Compound, Space group, Case, Functional, Remark, Result, measured
CuZn3Te4, P-43m, "+2% biaxial strain in the (110) plane, other dimensions held", PBEsol+D3(BJ), -, density of states within about 0.2 eV of the Fermi level 0.533 states/eV per atom, -
tetragonal cesium silver iodide Cs2AgI, P4/mmm, -, GGA-PBEsol, -, computed band gap 0.86 eV, -
monoclinic At4 La1 Se3 Te1 Y3, Cm, -, rVV10, doubtful: it relaxed to a cell whose proportions differ from the given one's by over 8%, shear modulus (Hill average) 6.26 GPa; Young's modulus (Hill average) 17.36 GPa; highest zone-centre vibration of the computed cell 193.6 cm⁻¹; energy of mixing from La4TeSe3At4 and Y4TeSe3At4 in the Cm structure 2.517 meV/atom; Poisson's ratio (Hill average) 0.386, -
tetragonal barium nickel oxide Ba3NiO4, I4/mmm, -, HSE, doubtful, hole mass (harmonic mean over directions) 1.980 m_e, -
monoclinic strontium calcium oxide SrCa3O8, P2, -, HSE, -, computed band gap 5.20 eV, -
monoclinic copper chromium indium oxide Cu2CrInO4, C2/m, -, r²SCAN, not the ground state, shear modulus (Hill average) 48.96 GPa; Young's modulus (Hill average) 132.9 GPa; highest zone-centre vibration of the computed cell 731.8 cm⁻¹; largest spin moment on one atom 2.644 μB; Poisson's ratio (Hill average) 0.357; longitudinal speed of sound in a polycrystal 6.036 km/s, -
Hf2Sn, Cmmm, +1% biaxial strain in the (100) plane, HSE, -, computed band gap 0.00 eV, -
tetragonal As5 B1 Ga2 In2, I-4m2, [110] axis strained uniaxially by +3%, LAK, -, computed band gap 0.35 eV, -
triclinic tantalum vanadium sulfide TaVS5, P-1, -, PET-MAD-S 1.6 (machine-learned potential), -, bulk modulus 60 GPa, -
NaLiMg2B2N4, C222, -, r²SCAN, -, hole mass (harmonic mean over directions) 1.317 m_e; highest zone-centre vibration of the computed cell 1735 cm⁻¹; energy of mixing from LiMgBN2 and NaMgBN2 in the I-4m2 structure -2.695 meV/atom, -
cubic Ti-Fe-Au compound TiFe4Au, F-43m, -, MACE-MPA-0 (machine-learned potential), -, shear modulus (Hill average) 73.14 GPa; Young's modulus (Hill average) 188.6 GPa; elastic constant C11 237.1 GPa; elastic constant C12 105.2 GPa; elastic constant C44 78.37 GPa; highest zone-centre vibration of the computed cell 229.4 cm⁻¹, -
rock-salt TiN, Fm-3m, +1% biaxial strain parallel to (001), r²SCAN, -, resistivity from phonons at 300 K (in the basal plane) 19.61 μΩ cm; resistivity from phonons at 300 K (along c) 16.28 μΩ cm; electron-phonon coupling constant λ 0.805; electrons' mean free path at 300 K 3.445 nm, "unstrained TiN (Fm-3m): resistivity = 21.7 μΩ cm (bulk); unstrained TiN (fcc, Fm-3m): resistivity = 21.7 μΩ cm (293 K)"
orthorhombic lithium gold oxide LiAuO2, Cmcm, -, SevenNet-0 (machine-learned potential), -, energy of formation -0.77 eV per atom, -
monoclinic Ba2 Pb1 Se3 Sr1 Te1, Pm, -, HSE, -, computed band gap 2.80 eV, -
PbZn4Se2Te3, R3m, on the lattice of CdZn4Se2Te3, GGA-PBEsol, without LO-TO splitting, top optical phonon 243 cm⁻¹, -
cubic palladium germanide PdGe, P2_13, at p = 10 GPa, PET-OMAD-S (machine-learned potential), -, lowest optical phonon at the zone centre (negative if imaginary) 70.15 cm⁻¹, -
orthorhombic Ge1 O4 Sn1, Pmmm, [100] axis strained uniaxially by +3%, GGA-PBEsol, -, computed band gap 0.51 eV, -
hexagonal Ga2 Ge1 Rb2 Si1, P-6m2, -, BEEF-vdW, -, volume 31.5 Å³ per atom, -
trigonal Al2 As1 Ga1 P2, P3m1, -, DFT-LDA, -, computed smallest direct gap 1.444 eV, -
K4PdPtH4, Cmmm, -, r2SCAN+SOC, -, energy of formation -0.33 eV per atom, -
HfTi2Mg, P4/mmm, -, GGA-PBEsol, -, elastic constant C44 54.77 GPa; Poisson's ratio (Hill average) 0.277; longitudinal speed of sound in a polycrystal 4.861 km/s; transverse speed of sound in a polycrystal 2.700 km/s; elastic Debye temperature 338.2 K, -
triclinic Br3 Cl1 O1 Rb1 V1, P1, -, HSE, -, bulk modulus 5 GPa, -
triclinic As3 Ba3 N8 O6 P3, P1, -, r²SCAN, -, volume 14.0 Å³ per atom, -
brookite (TiO2), -, [001] axis strained uniaxially by +0.8%, r2SCAN+D3(BJ)-ATM, -, volume 10.7 Å³ per atom, unstrained TiO2 (Pbca): volume = 10.72 Å³/atom (diffraction)